Q: What does r2SCAN give for WTiRu6 [P-6m2]?
A: The volume is 14.0 Å³ per atom.

Task: estimate the r2SCAN+D3(BJ) result for Ti2SSe3 [Pm].
Answer: volume 21.2 Å³ per atom

Task: estimate the HSE06 result for CSi3 [P3m1].
Answer: volume 14.7 Å³ per atom

Task: estimate the r2SCAN result for Ga2ZnRu3 [P4/mmm].
Answer: volume 13.5 Å³ per atom

Task: estimate the r2SCAN result for SnZrHfBa3O9 [P3m1].
Answer: volume 14.5 Å³ per atom

Q: What does LDA give for AlZn2Cu [Pmm2]?
A: The volume is 13.1 Å³ per atom.

Q: What does PBEsol give for L12 Pt3Fe [Pm-3m] (remark: not the ground state)?
A: The volume is 14.4 Å³ per atom.
As measured, it has a volume of 14.42 Å³/atom (diffraction).

Task: estimate the r2SCAN result for Ni5Sc [Cmmm].
Answer: volume 11.8 Å³ per atom
When Ni5Sc (P6/mmm) is measured, the volume is 12.34 Å³/atom (diffraction).

Q: What does MACE-MPA-0 (machine-learned potential) give for Ca2SrBaO2Se2 [P3m1]?
A: The volume is 26.9 Å³ per atom.

Q: What does PBEsol give for HfTe4 [P4/mcc]?
A: The volume is 30.0 Å³ per atom.

Task: estimate the LDA result for SbN2Se2 [C2/m].
Answer: volume 23.7 Å³ per atom

Task: estimate the r2SCAN+SOC result for HgCu2GeS2Te2 [Fmm2] (biaxially strained by +0.8% in the (010) plane).
Answer: volume 24.4 Å³ per atom